- CuAu-I-type MnPd: r2SCAN+DMFT at 600 K with a fixed double counting daylight transmittance of a 10 nm film of the metal from dynamical mean-field theory 18 %, calculated paramagnetic-state gap in the dynamical mean-field theory calculation of optical properties 0.0 eV, ratio of DMFT to DFT optical spectral weight up to 0.5 eV 38 %, optical absorption coefficient α at λ = 5000 nm (DMFT) 27.9 per μm, DMFT reflectance at 5000 nm 84 %, flat-surface solar absorptivity calculated by DMFT 37.2 %
- Fe₃MnSi₄ [R3]: r2SCAN+DMFT at 600 K with a fixed double counting daylight transmittance of a 10 nm film of the metal from dynamical mean-field theory 29 %, calculated paramagnetic-state gap in the dynamical mean-field theory calculation of optical properties 0.0 eV, ratio of DMFT to DFT optical spectral weight up to 0.5 eV 101 %, optical absorption coefficient α at λ = 5000 nm (DMFT) 13.5 per μm, DMFT reflectance at 5000 nm 69 %, flat-surface solar absorptivity calculated by DMFT 54 %
- LaMn2Ni3 [P6/mmm]: r2SCAN+DMFT at 600 K with a fixed double counting daylight transmittance of a 10 nm film of the metal from dynamical mean-field theory 22 %, calculated paramagnetic-state gap in the dynamical mean-field theory calculation of optical properties 0.0 eV, ratio of DMFT to DFT optical spectral weight up to 0.5 eV 58 %, optical absorption coefficient α at λ = 5000 nm (DMFT) 25.7 per μm, DMFT reflectance at 5000 nm 82 %, flat-surface solar absorptivity calculated by DMFT 35.7 %
- B₂MnMo₂ [P4/mbm]: r2SCAN+DMFT at 600 K with a fixed double counting daylight transmittance of a 10 nm film of the metal from dynamical mean-field theory 18 %, calculated paramagnetic-state gap in the dynamical mean-field theory calculation of optical properties 0.0 eV, ratio of DMFT to DFT optical spectral weight up to 0.5 eV 63 %, optical absorption coefficient α at λ = 5000 nm (DMFT) 32.1 per μm, DMFT reflectance at 5000 nm 86 %, flat-surface solar absorptivity calculated by DMFT 38.6 %
- Dy2Fe3Ni [R-3m]: r2SCAN+DMFT at 600 K with a fixed double counting (remark: 4f levels left out) daylight transmittance of a 10 nm film of the metal from dynamical mean-field theory 20 %, calculated paramagnetic-state gap in the dynamical mean-field theory calculation of optical properties 0.0 eV, ratio of DMFT to DFT optical spectral weight up to 0.5 eV 108 %, optical absorption coefficient α at λ = 5000 nm (DMFT) 28.9 per μm, DMFT reflectance at 5000 nm 84 %, flat-surface solar absorptivity calculated by DMFT 36.9 %
- KFe2As2 [I4/mmm]: r2SCAN+DMFT at 600 K with no U on the anions and a fixed double counting (remark: as a metal, which may be false) daylight transmittance of a 10 nm film of the metal from dynamical mean-field theory 45 %, calculated paramagnetic-state gap in the dynamical mean-field theory calculation of optical properties 0.0 eV, ratio of DMFT to DFT optical spectral weight up to 0.5 eV 74 %, optical absorption coefficient α at λ = 5000 nm (DMFT) 16.5 per μm, DMFT reflectance at 5000 nm 70 %, flat-surface solar absorptivity calculated by DMFT 57 % [measured: band gap = 0 eV (a metal, no gap)]
- CFe₂Ho₂Si₂ [C2/m]: r2SCAN+DMFT at 600 K with a fixed double counting (remark: 4f levels left out) daylight transmittance of a 10 nm film of the metal from dynamical mean-field theory 30 %, calculated paramagnetic-state gap in the dynamical mean-field theory calculation of optical properties 0.0 eV, ratio of DMFT to DFT optical spectral weight up to 0.5 eV 100 %, optical absorption coefficient α at λ = 5000 nm (DMFT) 16.8 per μm, DMFT reflectance at 5000 nm 76 %, flat-surface solar absorptivity calculated by DMFT 48.9 %
- Co₄Fe₃Si [I4/mmm]: r2SCAN+DMFT at 600 K with a fixed double counting daylight transmittance of a 10 nm film of the metal from dynamical mean-field theory 21 %, calculated paramagnetic-state gap in the dynamical mean-field theory calculation of optical properties 0.0 eV, ratio of DMFT to DFT optical spectral weight up to 0.5 eV 48 %, optical absorption coefficient α at λ = 5000 nm (DMFT) 25.5 per μm, DMFT reflectance at 5000 nm 82 %, flat-surface solar absorptivity calculated by DMFT 35.1 %
- Heusler AlCrFe₂: r2SCAN+DMFT at 600 K with a fixed double counting daylight transmittance of a 10 nm film of the metal from dynamical mean-field theory 16 %, calculated paramagnetic-state gap in the dynamical mean-field theory calculation of optical properties 0.0 eV, ratio of DMFT to DFT optical spectral weight up to 0.5 eV 71 %, optical absorption coefficient α at λ = 5000 nm (DMFT) 16.9 per μm, DMFT reflectance at 5000 nm 74 %, flat-surface solar absorptivity calculated by DMFT 34 %
- Fe₈SnZr₃ [R3m]: r2SCAN+DMFT at 600 K with a fixed double counting daylight transmittance of a 10 nm film of the metal from dynamical mean-field theory 17 %, calculated paramagnetic-state gap in the dynamical mean-field theory calculation of optical properties 0.0 eV, ratio of DMFT to DFT optical spectral weight up to 0.5 eV 91 %, optical absorption coefficient α at λ = 5000 nm (DMFT) 27.6 per μm, DMFT reflectance at 5000 nm 83 %, flat-surface solar absorptivity calculated by DMFT 36.1 %
- TbFe4Si2 [Pnnm]: r2SCAN+DMFT at 600 K with a fixed double counting (remark: 4f levels left out) daylight transmittance of a 10 nm film of the metal from dynamical mean-field theory 25 %, calculated paramagnetic-state gap in the dynamical mean-field theory calculation of optical properties 0.0 eV, ratio of DMFT to DFT optical spectral weight up to 0.5 eV 98 %, optical absorption coefficient α at λ = 5000 nm (DMFT) 22.9 per μm, DMFT reflectance at 5000 nm 80 %, flat-surface solar absorptivity calculated by DMFT 41.7 %
- Zr3Mn4Ge4 [Immm]: r2SCAN+DMFT at 600 K with a fixed double counting daylight transmittance of a 10 nm film of the metal from dynamical mean-field theory 27 %, calculated paramagnetic-state gap in the dynamical mean-field theory calculation of optical properties 0.0 eV, ratio of DMFT to DFT optical spectral weight up to 0.5 eV 77 %, optical absorption coefficient α at λ = 5000 nm (DMFT) 20.6 per μm, DMFT reflectance at 5000 nm 78 %, flat-surface solar absorptivity calculated by DMFT 47.5 %